Computed values

r2SCAN+rVV10 predicts that tetragonal MnGaGe [P4/nmm] (-1.2% biaxial strain in the (100) plane) has a net magnetization of 0.94 μB per atom. When unstrained MnGaGe (P4/nmm) is measured, the net moment is 0.553 μB/atom (at 4.2 K, from the saturation magnetisation).
DFT-r2SCAN predicts that tetragonal Al3PAs2 [I-4m2] (+1% biaxial strain in the (001) plane) has an E(ε) − E(0) of 1.706 meV per atom and a ⟨σ∥⟩ (tension positive) of 1.232 GPa.
r2SCAN+D3(BJ) predicts that monoclinic Sn2TeSe2S4 [C2] has a V/N of 24.9 Å3/atom.
DFT-r2SCAN gives cesium silver bismuth chloride double perovskite [Fm-3m] a V/N of 31.5 Å3/atom. In experiments on it, the volume is 31.43 Å³/atom (293 K, diffraction).
DFT-r2SCAN predicts that tetragonal Mg4Sb2O [I4/mmm] has a calculated lowest direct band-gap energy E_dir of 1.299 eV.
DFT-HSE06 predicts that orthorhombic Ca2BiSb2 [Immm] (-1.2% biaxial strain in the (100) plane) (remark: without LO-TO splitting) has a top zone-centre optical mode of 189 cm⁻¹.
DFT-r2SCAN gives monoclinic Ga2GeTe4 [C2/m] a near-Fermi-level density of states (DOS, window half-width ≈ 0.2 eV) of 0.254 states/eV per atom.
vdW-DF2 gives cubic Lu6In2O [Fm-3m] (on the lattice of Y6In2O) a near-Fermi-level density of states (DOS, window half-width ≈ 0.2 eV) of 0.999 states/eV per atom.
DFT (LDA) gives Nb2AlN [P63/mmc] a V/N of 13.7 Å3/atom.
DFT-PBEsol predicts that rhombohedral Zr2CSn [R-3m] (remark: without LO-TO splitting) has a top zone-centre optical mode of 576 cm⁻¹.
r2SCAN+rVV10 gives orthorhombic Ru3RhAl4 [Pmmm] a near-Fermi-level density of states (DOS, window half-width ≈ 0.2 eV) of 0.631 states/eV per atom.
HISS gives Sr2Ca2Mg2Sb3As [Cm] a V/N of 30.8 Å3/atom.